Simulation summary

GGA-PBEsol run on O5 P1 Ta1 [No. 129], on the lattice of TaSbO5 finished: total (electronic + ionic) dielectric constant = 33.6
GGA-PBEsol run on bismuth oxysulfide (Bi₂O₂S) [No. 58] (remark: doubtful) finished: total (electronic + ionic) dielectric constant = 211.1
r²SCAN run on magnesium hafnate (MgHfO₃) [No. 12] finished: total (electronic + ionic) dielectric constant = 16.6
GGA-PBEsol run on Al2 In1 N5 Sc2 [No. 12], +2% biaxial strain in the (001) plane finished: total (electronic + ionic) dielectric constant = 84.8
GGA-PBEsol run on Ag1 Mg1 Sc1 Te3 [No. 8] finished: total (electronic + ionic) dielectric constant = 10.0
GGA-PBEsol run on Na6 O1 Te2 [No. 164] finished: total (electronic + ionic) dielectric constant = 12.5
GGA-PBEsol run on Be2 S1 Se3 Zn2 [No. 8] finished: total (electronic + ionic) dielectric constant = 9.0
r²SCAN run on BiInO3 [Pna21] finished: total (electronic + ionic) dielectric constant = 44.2 [experimental value: BiInO3 (Pnma): static permittivity = 45 (film, impedance analyser)]
r²SCAN run on Cs5 K3 S2 Se2 [No. 8], +1.2% uniaxial strain along [100] finished: total (electronic + ionic) dielectric constant = 6.7
r²SCAN run on KTe [Pbam], -0.8% biaxial strain in the (001) plane (remark: doubtful) finished: total (electronic + ionic) dielectric constant = 11.7
r²SCAN run on Cs3WO3F3 [R3] finished: total (electronic + ionic) dielectric constant = 8.4
GGA-PBEsol run on In1 Li1 S1 Se1 [No. 24], +1.5% uniaxial strain along [100] finished: total (electronic + ionic) dielectric constant = 8.6